[PET-OMat-S (machine-learned potential)] Ca2RhPt3 (space group R-3m), +2.25% shear, axes [1-100] and [0001] (remark: without LO-TO splitting): maximum zone-center phonon frequency (no LO-TO splitting) = 231 cm-1
[PET-OMAD-S (machine-learned potential)] Cr3Ge (space group Pm-3n), -3% isotropic strain within the (001) plane (remark: without LO-TO splitting): maximum zone-center phonon frequency (no LO-TO splitting) = 376 cm-1
[r²SCAN+rVV10] r-boron nitride (space group R3m), -2% axial strain in the [11-20] direction (remark: without LO-TO splitting): maximum zone-center phonon frequency (no LO-TO splitting) = 1421 cm-1 [measured: unstrained BN (rhombohedral, ABC stacking, R3m): highest zone-centre phonon = 1366 cm⁻¹ (powder, Raman spectroscopy)]
[WC] Zn3Y (space group Pm-3m) (remark: without LO-TO splitting): maximum zone-center phonon frequency (no LO-TO splitting) = 198 cm-1